Calculated properties

Re₂WTaTe₈ (Pm) | PBE+D3(BJ) | mean distance between the tantalum site and the 8 closest atoms: 2.807 Å
Cu₂InAlO₄ (P3̄m1) | hybrid DFT (HSE06) | calculated E_g (direct): 3.425 eV
FeAl₂O₄ spinel | PET-OMat-S (machine-learned potential) | volume: 10.0 Å³ per atom [lab value: volume = 9.69 Å³/atom (diffraction)]
TaWS4, sheet | DFT (PBE) | work function φ: 5.81 eV
TiSe₂, two-dimensional crystal, -1.2% biaxial strain in its plane | DFT (PBEsol) | work function φ: 5.32 eV
ZnBi₂TiO₆ (R3) | DFT (r2SCAN) (remark: doubtful: it includes the strain energy of another functional's geometry) | E_form: -2.01 eV atom⁻¹
defect chalcopyrite ZnGa₂Se₄, +1% biaxial strain in the (001) plane | DFT-LDA | hole effective mass (harmonic mean over directions): 0.262 m₀ | ΔE vs. the undeformed cell: 0.946 meV/atom | average in-plane normal stress (+ tensile, − compressive): 0.647 GPa
rock-salt ScN (Fm-3m) | DFT (PBEsol) | bulk modulus K: 214 GPa [lab value: bulk modulus = 221 GPa (powder, synchrotron XRD in a diamond anvil cell to 53.9 GPa)]
hexagonal CdTe | r²SCAN+rVV10 | hole effective mass (harmonic mean over directions): 0.229 m₀ [lab value: CdTe (zincblende, F-43m): hole mass = 0.66 m_e]
TiCo6Ge6 (P6/mmm) | DFT (r2SCAN) | DOS near E_F (about ±0.4 eV): 0.625 states/eV per atom
TiNb₂TaC₄ (P2/m), +3.6% uniaxial strain along [010], other dimensions held | DFT (PBEsol) (remark: without LO-TO splitting) | ω_max(Γ): 702 cm⁻¹
NiAgPt2 (R-3m) | EAM (force field) | modulus of rigidity (Hill average): 54.03 GPa | Hill Young's modulus E_H: 148.0 GPa | elastic stiffness constant C11: 320.9 GPa | elastic stiffness constant C12: 179.8 GPa | elastic stiffness constant C13: 130.9 GPa | elastic stiffness constant C33: 226.1 GPa
B2 RhAl (Pm-3m), at 2.5 GPa | DFT-LDA | volume: 12.7 Å³ per atom
hexagonal ZnS, +2.25% uniaxial strain along [0001], other dimensions held | DFT (PBEsol) | softest optical mode frequency at q = 0 (negative if unstable): 73.43 cm⁻¹
Au₂SbCl (R3m) | DFT (PBEsol) | E_form: 0.05 eV atom⁻¹
CuSbPCl (P3m1), -2.25% biaxial strain in the (0001) plane | PBE+D3(BJ) | volume: 19.9 Å³ per atom